1. strontium lead telluride (SrPb₅Te₆) in C2/m, under 1.5 GPa pressure: r2SCAN meta-GGA (remark: without LO-TO splitting) highest-frequency Γ mode without LO–TO splitting 132 cm^-1
2. copper telluride (Cu₃Te₂) in P-3m1: DFT-LDA (remark: without LO-TO splitting) highest-frequency Γ mode without LO–TO splitting 196 cm^-1
3. Sr-Zn compound SrZn₂ in P6/mmm: DFT-LDA (remark: without LO-TO splitting) highest-frequency Γ mode without LO–TO splitting 170 cm^-1
4. strontium calcium silicide (SrCa₂Si) in P4/mmm: HSE12s (remark: without LO-TO splitting) highest-frequency Γ mode without LO–TO splitting 211 cm^-1
5. AlBN2 in P-4m2: DFT (PBEsol) (remark: without LO-TO splitting) highest-frequency Γ mode without LO–TO splitting 939 cm^-1
6. Sc2GeSb2Te7 in P-3m1, +2% biaxial strain in the (0001) plane: r²SCAN+rVV10 (remark: without LO-TO splitting) highest-frequency Γ mode without LO–TO splitting 229 cm^-1
7. GeAs4STe6 in P-3m1, on the lattice of GeSb4STe6: rVV10 (remark: without LO-TO splitting) highest-frequency Γ mode without LO–TO splitting 190 cm^-1
8. Ba-Mg-Ag compound BaMgAg in P4/nmm: WC (remark: without LO-TO splitting) highest-frequency Γ mode without LO–TO splitting 230 cm^-1
9. scandium palladium antimonide (ScPd₆Sb) in P4/mmm: DFT (PBEsol) (remark: without LO-TO splitting) highest-frequency Γ mode without LO–TO splitting 214 cm^-1
10. V4RhAu3 in I4/mmm: DFT (PBEsol) (remark: without LO-TO splitting) highest-frequency Γ mode without LO–TO splitting 256 cm^-1
11. sodium silver carbide (NaAgC₂) in P4/mmm: DFT-LDA (remark: without LO-TO splitting) highest-frequency Γ mode without LO–TO splitting 2006 cm^-1 [measured: highest zone-centre phonon 1965 cm⁻¹ (powder, Raman)]
12. Zr-Zn-Sn compound ZrZnSn₂ in P4/mmm, lattice fixed to that of ZrZnAl₂: DFT (PBEsol) (remark: without LO-TO splitting) highest-frequency Γ mode without LO–TO splitting 278 cm^-1
13. Pb2CdS2Se in P-3m1, at 3 GPa: DFT (PBEsol) (remark: without LO-TO splitting) highest-frequency Γ mode without LO–TO splitting 252 cm^-1
14. TaRh2Ru in P4/mmm: DFT (PBEsol) (remark: without LO-TO splitting) highest-frequency Γ mode without LO–TO splitting 222 cm^-1
15. SnGeAs2 in I-42d: PET-OMAD-S (machine-learned potential) (remark: doubtful: it relaxed to a cell whose proportions differ from the given one's by over 8%; without LO-TO splitting) highest-frequency Γ mode without LO–TO splitting 245 cm^-1
16. platinum nickel sulfide (PtNiS₄) in C2/m: r²SCAN+D3(BJ) (remark: without LO-TO splitting) highest-frequency Γ mode without LO–TO splitting 369 cm^-1
17. lanthanum palladium silicide (LaPd₃Si) in P4mm: MACE-MPA-0 (machine-learned potential) (remark: without LO-TO splitting) highest-frequency Γ mode without LO–TO splitting 346 cm^-1
18. beryllium zinc telluride (BeZn₃Te₄) in P-43m: r2SCAN meta-GGA (remark: without LO-TO splitting) highest-frequency Γ mode without LO–TO splitting 410 cm^-1
19. Pb2MgSnTe4 in R3m, -2% biaxial strain in the (11-20) plane: r2SCAN meta-GGA (remark: without LO-TO splitting) highest-frequency Γ mode without LO–TO splitting 215 cm^-1
20. AuPS2 in Cm, +2.4% uniaxial strain along [001]: rVV10 (remark: without LO-TO splitting) highest-frequency Γ mode without LO–TO splitting 623 cm^-1
21. SrAg2Ga in R-3m: DFT (PBEsol) (remark: without LO-TO splitting) highest-frequency Γ mode without LO–TO splitting 175 cm^-1
22. osbornite (titanium mononitride), +2% equibiaxial strain in (111): r2SCAN meta-GGA (remark: without LO-TO splitting) highest-frequency Γ mode without LO–TO splitting 502 cm^-1
23. iridium nickel silicide (Ir₄NiSi₂) in R-3m, +1.5% equibiaxial strain in (0001): PET-OMAD-S (machine-learned potential) (remark: without LO-TO splitting) highest-frequency Γ mode without LO–TO splitting 364 cm^-1
24. B20 nickel monosilicide in P2₁3, uniaxially strained by -1.2% along [111]: r2SCAN meta-GGA (remark: without LO-TO splitting) highest-frequency Γ mode without LO–TO splitting 395 cm^-1 [measured: NiSi (Pnma): highest zone-centre phonon 398 cm⁻¹ (film, Raman scattering at room temperature)]
25. Cu-In compound Cu₃In₄ in Cmmm: DFT (PBEsol) (remark: without LO-TO splitting) highest-frequency Γ mode without LO–TO splitting 176 cm^-1
26. CdSbO₂I in P2₁/m: DFT (PBEsol) (remark: without LO-TO splitting) highest-frequency Γ mode without LO–TO splitting 538 cm^-1
27. Pb₆S₃SeTe₂ in C2/m, +1.8% shear deformation between [010] and [100]: PET-OMat-S (machine-learned potential) (remark: without LO-TO splitting) highest-frequency Γ mode without LO–TO splitting 177 cm^-1
28. TaTiMo2P4 in Pmm2: PET-OMAD-S (machine-learned potential) (remark: without LO-TO splitting) highest-frequency Γ mode without LO–TO splitting 409 cm^-1
29. KTlHfF6 in P312: vdW-DF3-opt2 (remark: without LO-TO splitting) highest-frequency Γ mode without LO–TO splitting 562 cm^-1
30. Ti₂SSeTe₂ in P3m1: rVV10 (remark: without LO-TO splitting) highest-frequency Γ mode without LO–TO splitting 308 cm^-1
31. H₄PbNCl₃ in R3: r2SCAN meta-GGA (remark: without LO-TO splitting) highest-frequency Γ mode without LO–TO splitting 3419 cm^-1
32. MgMn2Se2Te in Imm2: PET-OMat-S (machine-learned potential) (remark: not the ground state; without LO-TO splitting) highest-frequency Γ mode without LO–TO splitting 258 cm^-1